First-principles data

At the r2SCAN meta-GGA level, a V_Sc⁰ center in LaScGa2 [No. 123] (periodic cell with 32 atoms) shows a mean outward NN displacement Δr around the defect of -0.249 Å and a maximum host-atom displacement of 0.255 Å.

At the r2SCAN meta-GGA level, a Sn_Pt center in A15 Cr3Pt (doped with 12.5% tin) shows an electronic density of states near the Fermi level (within about 0.4 eV) of 1.199 states/eV per atom.

At the r2SCAN+D3(BJ)-ATM level, the (001) surface plane of PdGa [No. 198] (14.6 Å slab) shows a theoretical band gap E_g of 0.00 eV.

At the r2SCAN meta-GGA level, HfTiPd2Ge4 [No. 99] shows a cell volume per atom of 16.4 Å³/atom.

According to PET-OMat-S (machine-learned potential), Ti6BSb2 [P-62m] has an elastic stiffness constant C44 of 82.16 GPa, a Poisson's ratio (Hill) of 0.262, an aggregate compressional wave velocity V_P of 5.962 km/s, a v_t (polycrystal) of 3.386 km/s and a Debye temperature Θ_D from the average sound velocity of 437.3 K.

According to r2SCAN+SOC, the (110) surface plane of ordered Hf0.8Zr0.2C [No. 139] (6.9 Å slab) has a work function Φ of 3.79 eV.

According to r2SCAN meta-GGA, a Nb_Al center in CuAl2O4 spinel (1/8 substitution) has an electronic density of states near the Fermi level (within about 0.4 eV) of 0.253 states/eV per atom, an electron spin polarization in an energy window around E_F of -92.72 %, a total spin magnetic moment of the cell of 2 Bohr magnetons and a maximum site-projected spin moment of 0.465 Bohr magnetons.

According to HSE06 hybrid DFT, MgGa2SnAs4 [No. 121] has a bulk modulus K of 62 GPa.

According to rev-vdW-DF2, a (001) film of LaPdIn2 (about 11 Å thick) has an electronic density of states near the Fermi level (within about 0.2 eV) of 0.625 states/eV per atom.

According to optB88-vdW, the (100) surface plane of AuCu2Zn [No. 119] (7.5 Å slab) has a work function Φ of 4.85 eV.

According to r2SCAN meta-GGA, a Ge_Tl center (8-fold site) in Pd3Tl2S2 [No. 166] (1/8 substitution) has a unit cell dimension a of 5.846 Å, a unit cell dimension c of 14.09 Å, an average bond length at the dopant site (8 nearest neighbors) of 2.909 Å and a relative change in volume per atom of -1.854 %.

According to AM05, a Be_Al center (site 1 of 2) in D022 NbAl3 [No. 139] (doped with 6.67% beryllium) has an electronic density of states near the Fermi level (within about 0.4 eV) of 0.241 states/eV per atom.

According to DFT-LDA, a Ge_Sb center (5-fold site) in CuTi2Sb3 [No. 115] (1/12 substitution) has an electronic density of states near the Fermi level (within about 0.4 eV) of 0.708 states/eV per atom.

At the r2SCAN meta-GGA level, a two-dimensional crystal of ordered Sb2Se1.5Te1.5 (remark: doubtful) shows a VBM depth below vacuum of 5.33 eV.

According to r2SCAN meta-GGA, an Ag_Sr center in SrCuAs [No. 109] (1/10 substitution) has a substitutional energy of 3.40 eV.

At the r2SCAN meta-GGA level, the (001) surface of AuGaTe3 [P-1] (12.5 Å film) (remark: doubtful: so small a gap may close between the k-points) shows a theoretical band gap E_g of 0.03 eV.

As measured, VSi2 (P6422) has a formation enthalpy of -125.6 kJ/mol (hexagonal). According to r2SCAN meta-GGA, C40 VSi2 [P6422] has a ΔH_f of -0.46 eV atom⁻¹.

At the PET-OMAD-S (machine-learned potential) level, a Ba_Y center (15-fold site) in Mn5Si3-type Y5Si3 (1/20 substitution) shows a substitutional energy of 1.65 eV.

According to r2SCAN+rVV10, a neutral N interstitial in VNi6In [P4/mmm] (32-atom cell) has an electronic density of states near the Fermi level (within about 0.4 eV) of 0.679 states/eV per atom.

According to GGA-PBEsol, a V_Cs⁰ center in Cs2BaI4 [No. 12] (pure-element reservoirs, 28-atom supercell) has an E_form of 4.08 eV.

At the r2SCAN meta-GGA level, the (110) surface plane of AuZn4Ga [No. 123] (7.3 Å slab) shows a work function Φ of 4.43 eV.

According to DFT-LDA, the (11-20) surface plane of Mo2AlC [No. 160] (4.5 Å slab) has a work function Φ of 4.28 eV.

Measurements on undoped HfO2 (monoclinic, P21/c) find a band gap of 5.8 eV. According to r2SCAN+rVV10, Ce substituting for Hf in monoclinic HfO2 [P21/c] (1 in 8) has a theoretical largest energy gap near the Fermi level of 2.437 eV and a theoretical electronic gap between occupied and empty levels of 2.437 eV.

According to GGA-PBEsol, In2Ga6As2Bi3Sb3 [No. 5] has a cell volume per atom of 29.5 Å³/atom.

According to SevenNet-l3i5 (machine-learned potential), CaAg2In [No. 194] has an elastic stiffness constant C44 of 18.46 GPa, a Poisson's ratio (Hill) of 0.333, an aggregate compressional wave velocity V_P of 3.425 km/s, a v_t (polycrystal) of 1.714 km/s and a Debye temperature Θ_D from the average sound velocity of 199.3 K.

According to DFT-LDA, Ni3Cu4 [No. 12] has an electronic density of states near the Fermi level (within about 0.2 eV) of 0.808 states/eV per atom.

According to DFT-LDA, a two-dimensional crystal of SbTeBr [No. 156] (2-layer slab) has a direction-averaged hole mass m_h (harmonic mean) of 0.928 m_0.

According to r2SCAN meta-GGA, a B_C center (site 4 of 8) in ordered Hf0.625Ti0.375C [No. 8] (1/24 substitution) has an electronic density of states near the Fermi level (within about 0.4 eV) of 0.156 states/eV per atom.

Measurements on Ti (P63/mmc) find a volume of 17.66 Å³/atom (diffraction). At the r2SCAN meta-GGA level, alpha-Ti shows a cell volume per atom of 17.3 Å³/atom.

At the SevenNet-0 (machine-learned potential) level, Cr substituting for Pt (site 2 of 2) in FePt3 [P4/mmm] (1 in 24) shows a substitutional energy of -0.43 eV.

At the GGA-PBEsol level, the (100) surface plane of Cr5Co [No. 65] (7.9 Å slab) (remark: doubtful) shows a work function Φ of 4.98 eV.

At the r2SCAN+SOC level, CsCdInP2 [No. 12] shows a cell volume per atom of 31.0 Å³/atom.